crystal  space group  case  theory  remark  result  experiment
tetragonal Cd2HgS3  #119  (001)-plane biaxial strain: +2%, cell clamped out of plane  Stillinger-Weber (force field)  -  E_strained − E_unstrained 8.749 meV per atom; average in-plane stress (tensile positive) 2.713 GPa  -
GaAlB2N4  Amm2  -1% uniaxial strain along [100]  r2SCAN  -  volume per atom 8.2 Å³ per atom  -
1T-SnSe2  -  -  optB88-vdW  without LO-TO splitting  highest optical phonon frequency at Γ 225 cm^-1  -
orthorhombic TlCl  #63  -  GW (G0W0@PBE)  -  computed min. direct gap 3.500 eV  TlCl (Pm-3m): smallest direct gap = 3.42 eV
2H-SnS2  P-3m1  -  vdW-DF-cx  without LO-TO splitting  highest optical phonon frequency at Γ 328 cm^-1  highest zone-centre phonon = 339 cm⁻¹ (single crystal, room-temperature far-infrared reflectivity)
Al4HfZrC5  R3m  -  BLYP  -  computed VBM–CBM gap 0.00 eV  -
monoclinic Si2CGe  #6  (001)-plane biaxial strain: -0.75%  PBEsol  -  largest C–ligand distance in the first coordination shell 1.989 Å; (001) out-of-plane strain 0.401 %  -
KLiBi2O6  R32  -  PBEsol  without LO-TO splitting  highest optical phonon frequency at Γ 642 cm^-1  -
Na9Ga4  Cmcm  -3% biaxial strain in the (001) plane  r2SCAN  -  volume per atom 24.6 Å³ per atom  -
orthorhombic BaPbTi2O6  #38  (001)-plane biaxial strain: +1.5%, cell clamped out of plane  HSE03  -  computed VBM–CBM gap 3.38 eV  -
orthorhombic Fe4Co3Mn  #65  -  MACE-MPA-0 (machine-learned potential)  -  ΔE_f 0.01 eV/atom  -
orthorhombic SnSiO4  #20  (001)-plane biaxial strain: -1%  PBEsol  -  volume per atom 15.9 Å³ per atom  -
monoclinic Nb8CN7  #12  uniaxial strain ε = +0.5% along [100]  PBEsol  -  volume per atom 10.5 Å³ per atom  -
monoclinic GaAl2As3  #9  -  PBEsol  -  volume per atom 22.9 Å³ per atom  -
monoclinic MnBr2  #12  -  rev-vdW-DF2  -  shortest Mn nearest-neighbour distance 2.673 Å; largest Mn–ligand distance in the first coordination shell 2.684 Å  -
monoclinic NbCr2RuCN  #6  (001)-plane biaxial strain: -1%  SevenNet-0 (machine-learned potential)  doubtful: it relaxed to a cell whose proportions differ from the given one's by over 8%  E_strained − E_unstrained 1.918 meV per atom; average in-plane stress (tensile positive) -2.656 GPa  -